Simulation summary

1. Ag$_5$Ge (R32): MACE-MPA-0 (machine-learned potential) enthalpy of formation 0.06 eV per atom
2. CrN$_4$NbTi$_2$ (I$\bar{4}$m2): HSE06 highest spin moment of any atom 2.920 Bohr magnetons
3. CdFe$_8$ (I4/mmm): PET-OMat-S (machine-learned potential) K$_0$ 126 GPa
4. Ge$_2$Ni$_2$PdPt (P4mm): r2SCAN electronic density of states near the Fermi level (within about 0.2 eV) 0.184 states/eV per atom
5. Mg$_2$PbS$_4$Sn (P2/m): PBEsol minimum optical phonon frequency ω$_{min}$ at the Γ point (imaginary modes negative) 50.86 cm^-1
6. Ga$_3$Ir$_2$RuSc$_3$ (P$\bar{6}$2m), in the unit cell of Sc$_3$RuCo$_2$Ga$_3$: MS-B86bl calculated band gap 0.00 eV
7. Fe6GaGe (P4/mmm), +3% biaxial strain in the (001) plane, other dimensions held: PBEsol net spin moment 1.69 μB per atom
8. beta-HgS (F-43m), +0.75% biaxial strain in the (001) plane: HSE06 calculated band gap 0.37 eV [expt.: HgS (F-43m): optical gap 0.54 eV (film, absorption edge from transmission and reflection)]